Within r2SCAN0, double perovskite Ca2InNbO6 is found to have an enthalpy of formation of -2.93 eV/atom.

Within SCAN, cubic ThO2 is found to have a shear modulus (isotropic average) of 97.1 GPa, an effective isotropic Young modulus Y of 251 GPa, a Poisson coefficient ν in the isotropic approximation of 0.294, an elastic modulus C11 of 376 GPa, an elastic modulus C12 of 117 GPa and an elastic modulus C13 of 117 GPa. As measured, ThO2 (Fm-3m) has a shear modulus of 100.6 GPa (ceramic, pore-free), a Young's modulus of 240 GPa (cubic), a Poisson's ratio of 0.275 (ceramic, density 9.722 g/cm3), a C11 of 367 GPa (fluorite, single crystal, 300 K, ultrasonic pulse-echo) and a C12 of 106 GPa (cubic, single crystal, 298 K).

NaCl-type NaI was studied in DFT-LDA, where its a-axis length equals 6.260 Å. Experiment gives NaI (Fm-3m) a = 6.47 Å.

Yb2Ti2O7 in Fd-3m was studied in B3LYP, where its Yb spin moment equals 0.96 μB. Measurements on Yb2Ti2O7 (Fd-3m) find an ordered moment of 0.87 μB (for Yb, neutron powder diffraction).

Zr2Ga in I4/mcm, #140 was studied in BLYP, where its volume per atom equals 21.2 Å³/atom. As measured, Zr2Ga (I4/mcm) has a volume of 20.39 Å³/atom (diffraction).

Na2Mg(CO3)2 in R-3 was studied in optB86b-vdW, where its bulk modulus B0 equals 73 GPa. In the lab, Na2Mg(CO3)2 (R-3) shows a bulk modulus of 71.1 GPa (single crystal, synchrotron single-crystal XRD in a diamond-anvil cell to 13.7 GPa).

rock-salt PbSe was studied in MS2, where its volume per atom equals 28.6 Å³/atom. As measured, PbSe (Fm-3m) has a volume of 28.71 Å³/atom (diffraction).

Within HSE, antifluorite Mg2Sn in Fm-3m, #225 is found to have a volume per atom of 25.8 Å³/atom. As measured, it has a volume of 25.80 Å³/atom (diffraction).

CeMoO4Cl in Pc, #7 (r2SCAN+U relaxed structure) was studied in r2SCANh, where its theoretical band-gap energy equals 1.93 eV.

rock-salt CaSe in Fm-3m was studied in HSE, where its enthalpy of formation equals -2.21 eV/atom. Measurements on it find a formation enthalpy of -364 kJ/mol (cubic).

NaClO3 in P213, #198 was studied in r²SCAN (remark: of the electrons alone, at long wavelengths), where its refractive index n equals 1.52 and its birefringence Δn equals 0.000. In the lab, it shows a refractive index of 1.5151 (G0_3, at 589 nm).

MnSn2 in I4/mcm, #140 was studied in vdW-DF-cx, where its volume per atom equals 19.0 Å³/atom. In the lab, it shows a volume of 20.13 Å³/atom (diffraction).

Li2MoO3(TeO3) in P21/c was studied in PBE+D3, where its theoretical minimum vertical gap between the valence and conduction bands equals 3.01 eV.

Within SCAN, lorandite (TlAsS2) is found to have an a-axis length of 6.176 Å, a b-axis lattice constant of 11.447 Å, a unit-cell parameter c of 12.513 Å and a beta of 104.80 °.

Within r2SCAN+D4, MoF5 in C2/m, #12 is found to have an a-axis length of 9.468 Å, a b-axis lattice constant of 14.171 Å, a unit-cell parameter c of 5.024 Å and a beta of 97.70 °. Experiment gives it a = 9.65, b = 14.245, c = 5.31 Å (293 K, powder XRD, on the paper's own axes).

Within rVV10, K2Si2O5 in Cc is found to have a theoretical band-gap energy of 4.12 eV.